formula, space group, functional, result, experimental value
CaHgO2, "R-3m, rhombohedral", an optimally tuned hybrid with spin-orbit coupling, calculated bandgap energy 4.46 eV, -
SiS2, I-43m, r²SCAN, average volume per atom 27.5 Å³/atom, SiS2 (I-42d): volume 21.34 Å³/atom (diffraction)
zinc-blende BP, F-43m, r²SCAN, magnetization M 0.00 Bohr magnetons per atom, -
PtGa(20-21) surface, "P6/mmm, hexagonal", r²SCAN, E_surf 1.28 J m⁻², -
BeB2CN4, I-42m, HSE, calculated bandgap energy 5.59 eV, -
AgZn2Ga, P-6m2, r²SCAN+rVV10, ΔH_f 0.04 eV atom⁻¹, -
TlFe3Te3, "P21/m, monoclinic", r²SCAN, maximum magnetic moment on an individual atom 3.03 Bohr magnetons; magnetisation μ_0M 0.61 T; unsigned degree of spin polarisation at E_F 21 %; E(lowest non-FM order) − E(FM) 28.5 meV per magnetic atom, -
AsSF(201) surface, "P212121, orthorhombic", r²SCAN+rVV10, E_surf 0.20 J m⁻², -